Task: estimate the PBE result for Sn2GeSi5 in Cm, no. 8 (remark: without LO-TO splitting).
Answer: highest zone-center phonon frequency 430 cm-1

Task: estimate the PET-OMat-S (machine-learned potential) result for MoRu2Al in Fm-3m, no. 225 (pressure: 9 GPa) (remark: without LO-TO splitting).
Answer: highest zone-center phonon frequency 322 cm-1

Q: What does r2SCAN give for TiW in Pm-3m, no. 221 (uniaxial [111] strain of -2.4%) (remark: without LO-TO splitting)?
A: The highest zone-center phonon frequency is 257 cm-1.

Task: estimate the PBEsol result for Li2NbBiO6 in R-3, no. 148 (biaxially strained by -1% in the (11-20) plane) (remark: without LO-TO splitting).
Answer: highest zone-center phonon frequency 763 cm-1

Task: estimate the LDA result for InAlSb2 in P-4m2, no. 115 (pressure: 8 GPa) (remark: without LO-TO splitting).
Answer: highest zone-center phonon frequency 358 cm-1

Q: What does PET-MAD-S 1.6+D3(BJ) (machine-learned potential) give for Cd3Hg2S3Se2 in R3m, no. 160 (remark: without LO-TO splitting)?
A: The highest zone-center phonon frequency is 288 cm-1.

When GeO2 (P42/mnm) is measured, the highest zone-centre phonon is 870 cm⁻¹ (rutile, single crystal, nonpolarized backscattering Raman).
Q: What does PBE give for rutile germania in P42/mnm, no. 136 (remark: without LO-TO splitting)?
A: The highest zone-center phonon frequency is 786 cm-1.

Task: estimate the PBEsol result for magnesium telluride (MgTe) in P63mc, no. 186 (remark: without LO-TO splitting).
Answer: highest zone-center phonon frequency 276 cm-1

Task: estimate the PBEsol result for D019 yttrium trialuminide (biaxially strained by -2.4% in the (0001) plane) (remark: without LO-TO splitting).
Answer: highest zone-center phonon frequency 316 cm-1

Measurements on unstrained Te (P3221) find a highest zone-centre phonon of 142 cm⁻¹ (Raman).
Task: estimate the vdW-DF2 result for trigonal tellurium (biaxially strained by -2.25% in the (0001) plane) (remark: doubtful: it relaxed to a cell whose proportions differ from the given one's by over 8%; without LO-TO splitting).
Answer: highest zone-center phonon frequency 127 cm-1

Task: estimate the PET-OMat-S+D3(BJ) (machine-learned potential) result for WMoS3Te in P3m1, no. 156 (biaxially strained by +3% in the (0001) plane) (remark: without LO-TO splitting).
Answer: highest zone-center phonon frequency 434 cm-1

Q: What does MACE-MPA-0 (machine-learned potential) give for Fe2MnPt3Ni2 in Pmmm (remark: without LO-TO splitting)?
A: The highest zone-center phonon frequency is 234 cm-1.

Q: What does LDA give for tantalum monocarbide (TaC) in P-6m2, no. 187 (lattice fixed to that of MoC) (remark: without LO-TO splitting)?
A: The highest zone-center phonon frequency is 662 cm-1.

As measured, Si0.5Ge0.5 (diamond-type random alloy, Fd-3m) has a highest zone-centre phonon of 490 cm⁻¹ (film, 300 K, Raman scattering).
Task: estimate the GFN1-xTB (tight binding) result for zinc blende SiGe (biaxially strained by -1% in the (001) plane) (remark: without LO-TO splitting).
Answer: highest zone-center phonon frequency 340 cm-1

Task: estimate the PET-OMat-S (machine-learned potential) result for Al3AsSb2 in P-4m2, no. 115 (remark: without LO-TO splitting).
Answer: highest zone-center phonon frequency 345 cm-1

Task: estimate the MACE-MPA-0+D3(BJ) (machine-learned potential) result for Na2MgSn in P63/mmc (+2% uniaxial strain along [0001]) (remark: without LO-TO splitting).
Answer: highest zone-center phonon frequency 235 cm-1

Task: estimate the PBEsol result for KAuS in Cmcm, no. 63 (remark: without LO-TO splitting).
Answer: highest zone-center phonon frequency 330 cm-1

Q: What does r2SCAN+D3(BJ)-ATM give for SnHfO4 in F-43m, no. 216 (remark: without LO-TO splitting)?
A: The highest zone-center phonon frequency is 978 cm-1.

Task: estimate the CHGNet 0.3.0 (machine-learned potential) result for K2La2Hf3O10 in I4/mmm, no. 139 (remark: without LO-TO splitting).
Answer: highest zone-center phonon frequency 742 cm-1

Q: What does PBE give for Mg2CdPAs in P3m1, no. 156 (remark: without LO-TO splitting)?
A: The highest zone-center phonon frequency is 288 cm-1.

Task: estimate the r2SCAN result for Sc2YGaN4 in Pmmm, no. 47 (remark: without LO-TO splitting).
Answer: highest zone-center phonon frequency 624 cm-1

Task: estimate the SevenNet-0+D3(BJ) (machine-learned potential) result for Ga4P2AsSb in Pmm2 (remark: without LO-TO splitting).
Answer: highest zone-center phonon frequency 332 cm-1

Task: estimate the r2SCAN+D4 result for LiBiO2 in P4mm, no. 99 (remark: doubtful; without LO-TO splitting).
Answer: highest zone-center phonon frequency 498 cm-1

Q: What does EAM (force field) give for FeCo2Pd in P-6m2 (remark: without LO-TO splitting)?
A: The highest zone-center phonon frequency is 291 cm-1.